Calculated properties

Task: estimate the HSE06 result for Ga3 La1 N6 Y2 (C2).
Answer: volume 14 A^3/atom

Task: estimate the LDA result for Li4 O4 Sn1 (Cmcm).
Answer: conduction-band effective mass 0.51 m₀

Q: What does TPSS give for a neutral vacancy on the Sn sublattice (site 4 of 4) in Ge7 Sn5 (P2) (simulation box of 24 atoms)?
A: The average DOS within approximately ±0.4 eV of the Fermi level is 0.266 states/eV per atom.

Q: What does r2SCAN give for a neutral vacancy on the Ge sublattice in Ga1 Ge1 Mn1 (I4/mmm) (simulation box of 30 atoms)?
A: The average nearest-neighbor outward relaxation at the defect site is -0.048 Å and the maximum host-atom displacement is 0.127 Å.

Q: What does PBEsol give for substitutional Fe on the Pt site in Mo1 Ni1 Pd1 Pt1 (P4mm) (1/8 substitution)?
A: The average DOS within approximately ±0.4 eV of the Fermi level is 0.927 states/eV per atom, the spin polarization around the Fermi energy is -5.24 %, the net spin magnetisation per cell is 3.32 μB and the maximum site-projected spin moment is 2.805 μB.

Q: What does r2SCAN give for a neutral H interstitial in Cu11 La1 Ni1 (P-1) (simulation box of 26 atoms)?
A: The maximum host-atom displacement is 0.046 Å.

Task: estimate the r²SCAN+SOC result for neutral interstitial Ge in Cu1 Ge1 Sr1 (P4/nmm) (24-atom host supercell, chemical potentials taken from the elemental phases) (remark: doubtful: it includes the strain energy of another functional's geometry).
Answer: formation energy E_f 1.3 eV

Task: estimate the r2SCAN result for In1 Li1 O6 Si2 (C2/c).
Answer: volume 11 A^3/atom
When it is measured, the volume is 11.19 Å³/atom (diffraction).